Computed values

N12 predicts that monoclinic ZnGa2Te2Se2 [C2, no. 5] has a formation energy per atom of -0.5 eV/atom.
GGA-PBEsol predicts that triclinic In2LuAlSe4S2 [P1, no. 1] has an average electron effective mass of 0.14 m_0.
TPSSh predicts that monoclinic Cs2HgSnS4 [C2, no. 5] has a calculated electronic band gap of 2.7 eV.
r²SCAN gives wurtzite CdS [P6_3mc, no. 186] (+1.5% uniaxial strain along [1-100]) a calculated electronic band gap of 1.6 eV. Experiment gives unstrained CdS (hexagonal (wurtzite), P63mc) a band gap of 2.44 eV (powder, UV-Vis diffuse reflectance).
GGA-PBEsol gives CsMg4PAs2 [P4/mmm] (at 1.5 GPa) a volume of 24 A^3/atom.
GGA-PBEsol predicts that triclinic YCuTe2O8 [P-1, no. 2] has a lowest q = 0 optical phonon frequency ν_opt (minus sign if imaginary) of -93.93 cm-1.
GGA-PBEsol gives orthorhombic Rb2Al2SiGe [Amm2, no. 38] (remark: doubtful: two programs disagree under PBEsol) a volume of 30 A^3/atom.
GGA-PBEsol gives tetragonal CdY2ScC [P4/mmm, no. 123] a formation energy per atom of -0.4 eV/atom.
GGA-PBEsol predicts that NaSr2LaSe4 [P2/m] has a transverse wave speed cT in a polycrystalline solid of 2.372 km s⁻¹ and an elastic Debye temperature θD of 256.6 K.
PET-OMat-S (machine-learned potential) predicts that Cd3SnTe4 [I-42m] has a lowest q = 0 optical phonon frequency ν_opt (minus sign if imaginary) of 38.32 cm-1.
WC gives tetragonal CdAs2 [I4_122, no. 98] (remark: doubtful: it includes the strain energy of another functional's geometry) a formation energy per atom of 0.0 eV/atom. Measurements on it find a formation enthalpy of -17.5 kJ/mol (tetragonal, 298 K).
r²SCAN gives Nb6MoRh [Cmmm] a mean density of states in a window of roughly ±0.2 eV centred on EF of 0.580 states/eV per atom.
GGA-PBEsol gives Zn2GeTe4 [I-42m] (+1.5% uniaxial strain along [100]) a strain energy of 0.670 meV per atom and an applied uniaxial stress (σ > 0 for tension) of 0.485 GPa.
GGA-PBEsol predicts that tetragonal Mg2KInS4 [I-42m, no. 121] has a K0 of 34 GPa.
GGA-PBEsol predicts that tetragonal Cs2SeI4 [I4/mmm, no. 139] (+2.4% biaxial strain in the (001) plane) has a lowest q = 0 optical phonon frequency ν_opt (minus sign if imaginary) of 15.70 cm-1, a mean high-frequency relative permittivity of 3.833 and a n∞ (orientational average) of 1.958.
GGA-PBEsol predicts that orthorhombic Ru5Pt3 [Amm2, no. 38] (remark: without LO-TO splitting) has a maximum zone-center phonon frequency (no LO-TO splitting) of 229 cm-1.
r²SCAN predicts that InGeGaTe3 [I4mm] (+2% biaxial strain in the (100) plane, other dimensions held) (remark: doubtful: the average over energy may be far from the value at the Fermi level itself, and can even change the other way) has a mean density of states in a window of roughly ±0.2 eV centred on EF of 0.350 states/eV per atom.
r²SCAN predicts that TaSi3CGe3 [Pmm2] has a lowest q = 0 optical phonon frequency ν_opt (minus sign if imaginary) of 65.27 cm-1.
r²SCAN gives Be2STe [I-42d] a cell length a of 5.266 Å, a cell length c of 10.49 Å, a mass per unit volume of 4.056 g/cm3, an average nearest-neighbour interatomic distance of 2.216 Å, a shortest center-to-vertex distance in the S coordination polyhedron of 2.145 Å and a maximum first-shell bond length around sulfur of 2.145 Å.
GGA-PBEsol gives RuNiAl2 [Cmmm] a formation energy per atom of -0.7 eV/atom.
HSE predicts that cubic Hf4Au4InGa3 [P-43m, no. 215] has a calculated direct band gap of 0.745 eV.
PET-OMAD-S (machine-learned potential) gives cubic Ti4BN3 [Pm-3m, no. 221] (remark: without LO-TO splitting) a maximum zone-center phonon frequency (no LO-TO splitting) of 688 cm-1.
r²SCAN predicts that tetragonal HfSnO4 [I-4m2, no. 119] (-0.8% biaxial strain in the (110) plane) has a strain energy of 1.190 meV per atom and a direction-averaged in-plane stress σip (positive for tension) of -1.558 GPa.
GGA-PBEsol predicts that InAgSSe [R-3m] has a volume of 22 A^3/atom.
DFT-LDA predicts that antiperovskite Ti3InN has a mean density of states in a window of roughly ±0.4 eV centred on EF of 1.107 states/eV per atom.
r²SCAN gives B8 BaO (-1.2% uniaxial strain along [1-100]) a lowest q = 0 optical phonon frequency ν_opt (minus sign if imaginary) of 79.66 cm-1, a mean high-frequency relative permittivity of 4.186 and a n∞ (orientational average) of 2.046. Measurements on unstrained BaO (Fm-3m) find an electronic permittivity of 3.83. Measurements on unstrained BaO (rock-salt, Fm-3m) find a refractive index of 1.98 (at 589 nm).
rev-vdW-DF2 gives 1T-HfS2 [P-3m1] a directionally averaged lattice thermal conductivity κL at 300 K of 12.45 W/(m·K), a phonon thermal conductivity κph in the plane normal to c at 300 K of 17.03 W/(m·K), a c-axis κ_lat at 300 K of 3.273 W/(m·K) and a directionally averaged lattice thermal conductivity at 300 K without isotope scattering of 12.53 W/(m·K).
HLE16 predicts that cubic LiZrPtIn [F-43m, no. 216] has a reciprocal of the direction-averaged inverse hole effective mass of 0.833 m_0.
HSE gives hexagonal Be2Ta [P6/mmm, no. 191] a formation energy per atom of -0.3 eV/atom.
PET-OMat-S (machine-learned potential) predicts that B1 TiC (+1% uniaxial strain along [110]) has a strain energy of 1.177 meV per atom and an applied uniaxial stress (σ > 0 for tension) of 3.699 GPa.
r2SCAN+D3(BJ)-ATM predicts that orthorhombic SrLaLiSSe2 [Cmcm, no. 63] has an average electron effective mass of 0.54 m_0.
MS1 gives monoclinic ZrTaSi2O7 [C2, no. 5] (remark: doubtful: a missing or small moment may come from starting with too little spin, or none) a mean density of states in a window of roughly ±0.4 eV centred on EF of 0.252 states/eV per atom.